Computed values

tetragonal Pt3In (I4/mmm, #139), uniaxially strained by +1.6% along [110] by HSE03 => density of electronic states g(E) within roughly 0.2 eV on either side of the Fermi level 0.627 states/eV per atom, Fermi-surface average of vF 4.512 10⁵ m/s, elastic strain energy 1.483 meV per atom, uniaxial stress σ (positive in tension) 1.531 GPa
cubic Ta15Ru (Pm-3m, #221), at 10 gigapascals by SCAN+rVV10 => calculated VBM–CBM gap 0.00 eV
V4CoNi3Si4 (Pmm2), at 2 GPa by DFT-r2SCAN => cell length a 3.791 Å, cell length b 3.795 Å, c-axis length 11.04 Å, density ρ 5.763 g/cc, average nearest-neighbour interatomic distance 2.303 Å, shortest V–neighbor distance in the first coordination shell 2.282 Å
Tl2NaSmCl6 (Fm-3m) by SCAN+rVV10 => volume per atom 29.1 Å³ per atom
monoclinic Ge2SnSe2Te2 (C2/m, #12) by r2SCAN+rVV10 => density of electronic states g(E) within roughly 0.2 eV on either side of the Fermi level 0.340 states/eV per atom
rhombohedral CaIn2BaCl6 (R3, #146) by AM05 => formation energy -1.88 eV/atom
dimorphite (As4S3) (Pnma) by rev-vdW-DF2 => volume per atom 25.7 Å³ per atom; vs measured: volume = 26.08 Å³/atom (diffraction)
orthorhombic Hf4CoCu3 (Pmm2, #25) by DFT-r2SCAN => formation energy -0.18 eV/atom